When InMo₃N₅ in Amm2 is calculated with r2SCAN meta-GGA, the ΔEf is -0.31 eV per atom. We ran HSE06 hybrid DFT on K₃Ti₃N₅ in Cmc2₁ and found that its ΔEf is -1.02 eV per atom. We ran r2SCAN meta-GGA on RhTl₃H₆ in R3̄m (NSP calculation) and found that its ΔEf is 0.08 eV per atom. We ran r2SCAN+rVV10 on CsZr₂F₉ in I4/mcm and found that its ΔEf is -3.92 eV per atom. We ran r2SCAN+rVV10 on Cr₂MnAs₂ in P4₂/nmc and found that its ΔEf is -0.32 eV per atom. We ran r2SCAN meta-GGA on Cu₃TaO₄ in R3̄ and found that its ΔEf is -1.54 eV per atom. When Bi₂SnO₄ in P2₁ is calculated with r2SCAN+rVV10, the ΔEf is -1.33 eV per atom. When ZnSnMo₂O₆ in R3 is calculated with r2SCAN+U, the ΔEf is -1.84 eV per atom. When BBi in Im-3 is calculated with r2SCAN+rVV10, the ΔEf is 0.30 eV per atom. We ran r2SCAN meta-GGA on ScNbFe3Ge in P63mc and found that its ΔEf is -0.28 eV per atom. When Y2Cu2O5 in P42/m is calculated with r2SCAN+U, the ΔEf is -2.51 eV per atom. As measured, Y2Cu2O5 (Pna21) has a formation enthalpy of -2210 kJ/mol, or -2.545 eV/atom (powder, 298.15 K). When Li₂NiFe₂O₅ in C2/c is calculated with r2SCAN+U, the ΔEf is -1.80 eV per atom. We ran r2SCAN meta-GGA on Li₂Cu₂O₃ in P1̄ and found that its ΔEf is -1.30 eV per atom. When Cs₃RbCaCr₃I₁₂ in R3̄ is calculated with r2SCAN+rVV10, the ΔEf is -1.24 eV per atom. When zircon-type holmium chromate is calculated with r2SCAN+U, the ΔEf is -2.82 eV per atom. When TiFe₄Si₃ in P4/mmm is calculated with r2SCAN meta-GGA, the ΔEf is -0.41 eV per atom. When Ca2Sc2O5 in P-3m1 is calculated with r2SCAN meta-GGA, the ΔEf is -3.44 eV per atom. We ran r2SCAN+rVV10 on ordered Hg₀.₅Zn₀.₅S in I4̄2d and found that its ΔEf is -0.58 eV per atom. When Ti3CoB in Pm-3m is calculated with r2SCAN meta-GGA, the ΔEf is 0.00 eV per atom. When Ag₄PtSe₃ in I4/m is calculated with r2SCAN+rVV10, the ΔEf is -0.01 eV per atom. When Zn₂OS in P3 is calculated with r2SCAN+rVV10, the ΔEf is -1.27 eV per atom. When Re₃HSe₄ in C2/m is calculated with r2SCAN+rVV10, the ΔEf is -0.39 eV per atom. When Na₄Ga₂S₅ in P2₁/c is calculated with HSE06 hybrid DFT, the ΔEf is -1.14 eV per atom. We ran r2SCAN meta-GGA on gallium (Ga) in Cmcm (NSP calculation) and found that its ΔEf is 0.01 eV per atom. We ran r2SCAN meta-GGA on Cu2Be2GeO5 in P21/m and found that its ΔEf is -1.83 eV per atom. When SrHf₂O₅ in P1 is calculated with r2SCAN meta-GGA, the ΔEf is -3.67 eV per atom. When CuFe2O4 in C2/m is calculated with r2SCAN+U, the ΔEf is -1.31 eV per atom. In experiments on CuFe2O4 (phase not stated), the formation enthalpy is -230.69 kcal/mol, or -1.4291 eV/atom (single crystal, 298 K). We ran DFT (PBEsol) on Fe₇B₃ in P6₃mc and found that its ΔEf is -0.27 eV per atom. We ran r2SCAN+rVV10 on BaSnSb₂S₆ in P2₁/m and found that its ΔEf is -0.80 eV per atom. When AgAu₆Zn₂Al in P4mm is calculated with r2SCAN+rVV10, the ΔEf is -0.20 eV per atom. We ran r2SCAN+rVV10 on Cs₈AuTl₃In₅Ga₃ in R3c and found that its ΔEf is -0.27 eV per atom. We ran r2SCAN meta-GGA on Cu₂C in Pnnm and found that its ΔEf is 0.88 eV per atom.